DFT results

GaAlPN (Pmm2) by PBEsol → E$_f$ -0.52 eV per atom
Pt2NiCu3 (Cm), -1% biaxial strain in the (001) plane by EAM (force field) → energy relative to the unstrained structure 2.312 meV atom⁻¹, mean in-plane stress σ$_∥$ (positive = tensile) -3.142 GPa
spinel CoFe$_2$O$_4$ (No. 227) by r²SCAN → ρ$_{calc}$ 5.167 g/cc, mean NN distance 1.986 Å, unit-cell edge length a 8.450 Å, average of the 6 shortest interatomic distances from the Fe site 2.036 Å; vs observed: density 5.29 g/cm³ (spinel, X-ray density), a = 8.38 Å (spinel, 293 K)
TaNbN$_2$ (No. 25), P = 10 GPa by PBE → N(E) within ~0.2 eV of E$_F$ 0.067 states/eV per atom
NbWS$_4$ (No. 164) by PBE+D3(BJ) → cell volume per atom 18.0 Å^3/atom
TaP2 (C2/m) by PBEsol → cell volume per atom 15.6 Å^3/atom
SrBaZr$_2$O$_6$ (No. 121) by WC → cell volume per atom 14.2 Å^3/atom
PtGe (No. 216) by PBEsol (remark: without LO-TO splitting) → maximum zone-center phonon frequency (no LO-TO splitting) 235 cm⁻¹
monoclinic CsHO$_{4}$S by PBEsol → unit-cell edge length a 8.176 Å, lattice constant b 5.786 Å, cell parameter along the c axis 11.02 Å, ρ$_{calc}$ 3.373 g/cc, mean NN distance 1.570 Å, interaxial angle β in the conventional cell 119.7 degrees; vs observed: a = 7.781, b = 8.147, c = 7.722 Å (single crystal, single-crystal X-ray diffraction, on the paper's own axes), density 3.35 g/cm³
Pb3Si3CGe5 (P3m1) by LDA → N(E) within ~0.4 eV of E$_F$ 0.177 states/eV per atom
AlInPAs (R3m), +1.6% biaxial strain in the (11-20) plane by PBE → electron effective mass 0.07 m_0
In$_3$Al$_3$P$_2$As$_4$ (No. 8), +1.6% (010) biaxial strain, out-of-plane dimension fixed by PET-OMat-S (machine-learned potential) → energy relative to the unstrained structure 5.699 meV atom⁻¹, mean in-plane stress σ$_∥$ (positive = tensile) 2.177 GPa
rutile-type NiF$_2$, +0.8% (001) biaxial strain by r²SCAN → orientationally averaged effective hole mass (harmonic average) 6.247 m_0, max. atomic spin moment m$_s$ 1.707 Bohr magnetons, energy relative to the unstrained structure 0.795 meV atom⁻¹, mean in-plane stress σ$_∥$ (positive = tensile) 1.434 GPa; vs observed: unstrained NiF2 (tetragonal, P42/mnm): ordered moment 2 μB (for Ni, 23 K)
InGaAlN$_3$ (No. 8), +1.2% uniaxial strain parallel to [100] by LDA → calculated energy band gap 1.18 eV
NaLaPI (No. 123) by PET-OMat-S (machine-learned potential) → E$_f$ -1.24 eV per atom
WMoSeSTe$_2$ (No. 156), +1.6% uniaxial strain parallel to [11$\bar{2}$0] by rev-vdW-DF2 → cell volume per atom 22.2 Å^3/atom